Benchmark for CeWO4Br (Pc)

Volume: calculated: r2SCAN+U 16.51 Å³/atom | experiment: 16.59 Å³/atom (296 K, diffraction)